First-principles data

[optB88-vdW] TiRu (P4/mmm): E_form = -0.78 eV/atom [measured: TiRu (Pm-3m): formation enthalpy -154 kJ/mol (by calorimetry)]
[SOGGA11] tetragonal MgPtPd₂ (P4/mmm, tetragonal) (remark: without LO-TO splitting): top zone-centre optical mode = 259 cm^-1
[HSEsol] trigonal GaAl₂P₃ (P3m1, trigonal), 1.5 GPa: calculated energy band gap = 2.12 eV
[PBEsol] monoclinic Be₂Zn₂TeSe₃ (C2, monoclinic): one-third of the trace of the high-frequency dielectric tensor = 7.195, directionally averaged long-wavelength refractive index = 2.682